DFT results

1. rhombohedral ordered Ge0.2Si0.8 (R3m, no. 160): GFN1-xTB (tight binding) mean atomic volume 22.4 Å3/atom
2. cubic Ga4C (P-43m, no. 215), pressurized to 6 GPa: PET-OMAD-S (machine-learned potential) mean atomic volume 14.5 Å3/atom
3. orthorhombic ordered CaMg0.5Zn0.5NI (Cmm2, no. 35): GGA-PBEsol effective mass of electrons 0.29 m₀
4. Ti4CN2 (I4/mmm): SevenNet-0 (machine-learned potential) elastic constant C44 130.0 GPa
5. ordered W0.5Mo0.5O3, nanosheet, uniaxially strained by +1.5% along a shortest lattice vector: revTPSS mh* (harmonic average over directions) 1.175 m₀
6. Li3Zn (Fm-3m): GGA-PBEsol elastic constant C44 22.04 GPa, Poisson's ratio (Voigt–Reuss–Hill average) 0.334
7. Ta2Nb2V2C5N (Pm), +2% biaxial strain in the (001) plane, other dimensions held: DFT-LDA density of states N(E) averaged over approximately EF ± 0.4 eV 0.485 states/eV per atom
8. tetragonal Bi3Eu (P4/mmm, no. 123): r²SCAN mean atomic volume 31.2 Å3/atom
9. trigonal ordered TaW0.5Mo0.5Se4 (P3m1, no. 156), -1.5% equibiaxial strain in (0001): PBE+D3(BJ) mean atomic volume 20.1 Å3/atom
10. trigonal ordered Mg2Ge0.5Sn0.5O4 (P3m1, no. 156): MACE-MPA-0 (machine-learned potential) (remark: without LO-TO splitting) highest Γ-point phonon frequency 709 cm⁻¹
11. β-ZnNi (Pm-3m, no. 221): r²SCAN density of states N(E) averaged over approximately EF ± 0.2 eV 0.571 states/eV per atom, mean Fermi speed 4.779 10⁵ m/s
12. monoclinic Ta3SbN4O4 (Cm, no. 8): r²SCAN ρ 7.978 g/cc, average nearest-neighbor distance 1.944 Å, lattice parameter a 13.14 Å, lattice constant b 3.846 Å, c-axis length 6.783 Å, angle β between the conventional lattice vectors a and c 107.7 °
13. rhombohedral NbTaAgLiO6 (R3, no. 146), uniaxial strain ∥ [1-100]: -1%: HSE06@PBE computed Eg (direct) 4.036 eV
14. rhombohedral Co3PdGeSi3 (R3, no. 146), -1% equibiaxial strain in (0001): GGA-PBE lattice parameter a 6.384 Å, c-axis length 8.159 Å, ρ 7.613 g/cc, average nearest-neighbor distance 2.351 Å, minimum distance from Pd to its nearest neighbors 2.431 Å, longest center-to-vertex distance in the Pd coordination polyhedron 2.848 Å
15. orthorhombic zinc metatitanate (Imma, no. 74): DFT-LDA mh* (harmonic average over directions) 1.177 m₀
16. orthorhombic WTiO5 (Pmc21, no. 26): PW91 (remark: doubtful: it includes the strain energy of another functional's geometry) formation energy per atom -2.48 eV atom⁻¹
17. InGaNSb (R3m): PET-OMat-S (machine-learned potential) lowest optical-branch frequency at the BZ center (negative for an imaginary mode) 56.73 cm⁻¹
18. Mg5Cd3Se8 (P222): WC (remark: without LO-TO splitting) highest Γ-point phonon frequency 328 cm⁻¹
19. orthorhombic ordered Hf0.5Ti0.5WMo (Imm2, no. 44), -2% equibiaxial strain in (001): GGA-PBEsol lattice parameter a 5.123 Å, lattice constant b 5.191 Å, c-axis length 7.611 Å, ρ 12.89 g/cc, average nearest-neighbor distance 2.724 Å, minimum distance from W to its nearest neighbors 2.590 Å
20. orthorhombic VTi2CN2 (Imm2, no. 44): optB86b-vdW (remark: doubtful: it includes the strain energy of another functional's geometry) formation energy per atom -1.42 eV atom⁻¹
21. orthorhombic CrGe2S3 (Immm, no. 71): GGA-PBEsol density of states N(E) averaged over approximately EF ± 0.2 eV 0.262 states/eV per atom, near-EF spin polarization 99.67 %, maximum local spin moment 3.501 μB
22. orthorhombic Hg10NiSm3 (Pmmm, no. 47): GGA-PBE formation energy per atom -0.17 eV atom⁻¹
23. MgZnO2 (P-4m2): HSE06@PBE computed band-gap energy 3.74 eV; vs experiment: Mg0.5Zn0.5O (alloy): band gap 4.5 eV (film)
24. monoclinic Sn6WTi (C2/m, no. 12): GGA-PBE net spin moment 0.06 μB/atom
25. rutile tungsten(IV) oxide, pressurized to 2.5 GPa: rVV10 computed band-gap energy 0.00 eV
26. hexagonal ordered W0.5Mo0.5S2 (P-6m2, no. 187): DFT-LDA (remark: doubtful: it includes the strain energy of another functional's geometry) formation energy per atom -1.07 eV atom⁻¹
27. TaNbO5 (Pmc21), +0.75% uniaxial strain along [010]: HSE06@PBE computed Eg (direct) 4.545 eV
28. orthorhombic Al4NiO7 (Cmcm, no. 63): PBE+U net spin moment 0.17 μB/atom
29. tetragonal Pt3FeCo4 (I4/mmm, no. 139): GGA-PBEsol mean atomic volume 12.5 Å3/atom
30. hexagonal K6CO (P-6m2, no. 187): GGA-PBEsol formation energy per atom 0.38 eV atom⁻¹
31. tausonite (strontium titanium trioxide): GGA-PBE Poisson's ratio (Voigt–Reuss–Hill average) 0.231, vL (polycrystal) 8.241 km/s, isotropic aggregate VS 4.876 km/s, Debye temperature (elastic) 697.7 K; vs experiment: Poisson's ratio 0.24, longitudinal speed of sound 8.03 km/s (perovskite, isotropic aggregate), transverse speed of sound 4.77 km/s (perovskite, isotropic aggregate), Debye temperature 515 K (from heat capacity below 9 K, on a single crystal)
32. monoclinic Au3TlS2 (C2/m, no. 12): GGA-PBE effective mass of electrons 0.26 m₀